{"compound": "In5Ga3Te2Se6", "space_group": "Cm", "system": "sheet, 2 layers", "method": "r²SCAN+D3(BJ)", "remark": "doubtful", "ionization energy [eV]": 5.69}
{"compound": "Th2S2SeH2", "space_group": "R-3m", "system": "sheet, 2 layers", "method": "HSEsol", "computed smallest direct gap [eV]": 3.688, "hole mass (harmonic mean over directions) [m_e]": 1.075}
{"compound": "La₂OS₂", "system": "thin film exposing the (010) face, thickness ≈ 8 Å, indices referred to the ordered cell, Se substituted for the outermost S", "method": "DFT-LDA", "ionization energy [eV]": 4.83}
{"compound": "tetragonal RuCo₂CuAl₄", "space_group": "#139", "system": "(100) surface plane, slab thickness = 5.9 Å", "method": "HSE03", "density of states within about 0.2 eV of the Fermi level [states/eV per atom]": 0.360, "spin polarisation near the Fermi level [%]": -7.75, "largest spin moment on one atom [μB]": 1.659}
{"compound": "Sr3Au2Sn2", "space_group": "C2/m", "system": "neutral Sn vacancy, 28-atom cell", "method": "rev-vdW-DF2", "density of states within about 0.4 eV of the Fermi level [states/eV per atom]": 0.534}
{"compound": "monoclinic Mg₂PdAu₈", "space_group": "#12", "system": "(110) surface plane, slab thickness = 11.6 Å", "method": "r2SCAN meta-GGA", "computed band gap [eV]": 0.00}
{"compound": "cubic Ti₂MoPd", "space_group": "#225", "system": "(110) surface plane, slab thickness = 8.8 Å", "method": "EV93", "work function [eV]": 3.92}
{"compound": "tetragonal Sc₄AsS₃", "space_group": "#139", "system": "(100) surface plane, slab thickness = 5.2 Å", "method": "r2SCAN meta-GGA", "mean distance to the nearest neighbour [Å]": 2.597, "distance between the film's outermost nuclei [Å]": 3.376, "shortest distance between two atoms [Å]": 2.566}
{"compound": "monoclinic La₂NSeF", "space_group": "#12", "system": "(110) surface plane, slab thickness = 11.4 Å", "method": "vdW-DF3-opt1", "ionization energy [eV]": 4.71}
{"compound": "MgMn2P2O8F2", "space_group": "P1", "system": "neutral F vacancy (next to 1 Mg and 1 Mn), 30-atom cell, from the pure elements", "method": "DFT (PBEsol)", "defect formation energy [eV]": 4.18}
{"compound": "La2Cu2GeSn", "space_group": "P-6m2", "system": "Ga substituting for Ge, 1 in 4", "method": "DFT (PBEsol)", "density of states within about 0.4 eV of the Fermi level [states/eV per atom]": 0.575}
{"compound": "W2Mo5", "space_group": "I4/mmm", "system": "(001) surface, 11.0 Å film", "method": "HSE06 hybrid DFT", "computed band gap [eV]": 0.00}
{"compound": "orthorhombic calcium orthostannate", "space_group": "#55", "system": "(100) surface plane, slab thickness = 11.5 Å", "method": "HSE12s", "computed smallest direct gap [eV]": 3.349, "measured": "bulk Ca2SnO4 (Pbam): band gap 5.05 eV"}
{"compound": "SrNiGe2", "space_group": "Cmmm", "system": "(100) surface, 10.3 Å film", "method": "r2SCAN meta-GGA", "density of states within about 0.2 eV of the Fermi level [states/eV per atom]": 0.527}
{"compound": "orthorhombic Sr₃Rh₈B₆", "space_group": "#69", "system": "neutral v_Rh (site 3 of 3), 34-site supercell, all Δμ = 0 relative to the elemental phases", "method": "r2SCAN meta-GGA", "defect formation energy [eV]": 2.82}
{"compound": "hexagonal Mg₃CuAl₃Ge₂", "space_group": "#189", "system": "(101̄0) surface plane, slab thickness = 11.6 Å", "method": "AM05", "density of states within about 0.2 eV of the Fermi level [states/eV per atom]": 0.266}
{"compound": "tetragonal Ba₃Mg₄La", "space_group": "#123", "system": "(110) surface plane, slab thickness = 5.9 Å", "method": "r²SCAN+D3(BJ)-ATM", "density of states within about 0.2 eV of the Fermi level [states/eV per atom]": 1.248}
{"compound": "WMoIrAg", "space_group": "Pmma", "system": "(001) surface, 9.8 Å film", "method": "r2SCAN meta-GGA", "density of states within about 0.2 eV of the Fermi level [states/eV per atom]": 0.908}
{"compound": "monoclinic Hf₂TiN₃", "space_group": "#11", "system": "(100) surface plane, slab thickness = 5.4 Å", "method": "DFT (PBEsol)", "surface energy [J/m2]": 2.95}
{"compound": "Cd4ZnHgS6", "space_group": "Cm", "method": "PET-OMAD-S (machine-learned potential)", "volume [Å³/atom]": 23.8}
{"compound": "orthorhombic TlCuHfS₃", "space_group": "#63", "system": "(110) surface plane, slab thickness = 7.1 Å", "method": "r2SCAN meta-GGA", "ionization energy [eV]": 5.21}
{"compound": "NbNi3", "system": "(001) film, about 14 Å thick, with Sb for the outermost Nb", "method": "HSE06 hybrid DFT", "work function [eV]": 4.57}
{"compound": "HfTiNi2Si2", "space_group": "R3m", "system": "(11-20) surface, 9.9 Å film", "method": "r2SCAN meta-GGA", "surface energy [J/m2]": 2.52}
{"compound": "rhombohedral Ba₂AuSi", "space_group": "#160", "system": "(112̄0) surface plane, slab thickness = 4.4 Å", "method": "r²SCAN+SOC", "remark": "doubtful", "density of states within about 0.2 eV of the Fermi level [states/eV per atom]": 0.665}
{"compound": "Sn4Si4C3Ge5", "space_group": "P1", "method": "DFT (PBEsol)", "lattice constant a [Å]": 3.775, "lattice constant b [Å]": 8.567, "lattice constant c [Å]": 10.12}
{"compound": "Mo4AsP3", "space_group": "Pm", "method": "MACE-MPA-0 (machine-learned potential)", "transverse speed of sound in a polycrystal [km/s]": 3.922, "elastic Debye temperature [K]": 528.2}
{"compound": "tetragonal Al₂SSe₂", "space_group": "#109", "system": "neutral v_S, 30-site supercell, all Δμ = 0 relative to the elemental phases", "method": "rev-vdW-DF2", "remark": "doubtful: it includes the strain energy of another functional's geometry", "defect formation energy [eV]": 3.36}
{"compound": "orthorhombic magnesium molybdate", "space_group": "#63", "system": "neutral v_Mg, 36-site supercell", "method": "HSE06 hybrid DFT", "computed widest gap near the Fermi level [eV]": 3.021, "computed gap between filled and empty levels [eV]": 2.056, "net spin moment of the cell [μB]": 2, "largest spin moment on one atom [μB]": 0.567, "measured": "MgMoO4 (C2/m): optical gap 4.97 eV (the energy at which the edge's Urbach tails converge, from 100 to 500 K, by optical absorption, on a single crystal)"}
{"compound": "orthorhombic Y₆PtZn₅", "space_group": "#65", "system": "(010) surface plane, slab thickness = 7.4 Å", "method": "DFT (PBEsol)", "work function [eV]": 3.63}
{"compound": "orthorhombic Ca₆Pd₅Ag", "space_group": "#65", "system": "(010) surface plane, slab thickness = 22.3 Å", "method": "HSE06 hybrid DFT", "work function [eV]": 2.88}
{"compound": "rhombohedral Cd₄Zn₃Se₂Te₅", "space_group": "#160", "system": "neutral v_Cd (next to 4 Te), 42-site supercell, all Δμ = 0 relative to the elemental phases", "method": "PET-OMat-S+D3(BJ) (machine-learned potential)", "defect formation energy [eV]": 1.60}
{"compound": "MnFe₂Al₃", "system": "thin film exposing the (101) face, film thickness ~8 Å, {310}-oriented with respect to the parent cubic axes", "method": "optB86b-vdW", "density of states within about 0.2 eV of the Fermi level [states/eV per atom]": 1.117, "spin polarisation near the Fermi level [%]": -31.22, "largest spin moment on one atom [μB]": 2.627}